When NiPt5 (P4/mmm) is calculated with BEEF-vdW (remark: doubtful), the average volume per atom is 15.2 A^3/atom.
We ran DFT-PBEsol on In4B3As7 (#160) and found that its average volume per atom is 21.6 A^3/atom.
We ran DFT-r2SCAN on Al2GaPAs2 (#44) and found that its average volume per atom is 22.0 A^3/atom.
When C2Cl4N3P (Cmcm) is calculated with r2SCAN+D3(BJ)-ATM, the average volume per atom is 19.5 A^3/atom.
When CrBaF6 (#225) (FM configuration) is calculated with optPBE-vdW, the average volume per atom is 21.9 A^3/atom. Experimentally, CrBaF6 (R-3m) has a volume of 13.83 Å³/atom (diffraction).
We ran DFT (LDA) on Al6AsN5 (#157) and found that its average volume per atom is 11.7 A^3/atom.
We ran DFT-PBEsol on Lu3TiO (Pm-3m) and found that its average volume per atom is 19.4 A^3/atom.
We ran DFT-r2SCAN on BiSc3SeO5 (#11) and found that its average volume per atom is 14.7 A^3/atom.
We ran DFT-PBEsol on V3Se4 (#2) (+1.5% axial strain in the [100] direction) and found that its average volume per atom is 17.2 A^3/atom. When unstrained V3Se4 (C2/m) is measured, the volume is 18.24 Å³/atom (diffraction).
When Zn5CaSe6 (#12) is calculated with PET-OMat-S (machine-learned potential), the average volume per atom is 21.3 A^3/atom.
We ran SevenNet-l3i5 (machine-learned potential) on HfTi2Se6 (C2/m) and found that its average volume per atom is 24.4 A^3/atom.
When Pb3MoS6Se2 (#12) is calculated with DFT-PBEsol, the average volume per atom is 25.5 A^3/atom.
We ran DFT-PBEsol on AlIrNbLi (#93) and found that its average volume per atom is 14.6 A^3/atom.
When Ga5NiCoLa (#15) is calculated with DFT-PBEsol, the average volume per atom is 16.5 A^3/atom.
We ran SCAN on AuBa2S2Br (#166) and found that its average volume per atom is 37.3 A^3/atom.
We ran DFT-r2SCAN on Bi4Rh3CoP4 (#1) and found that its average volume per atom is 19.2 A^3/atom.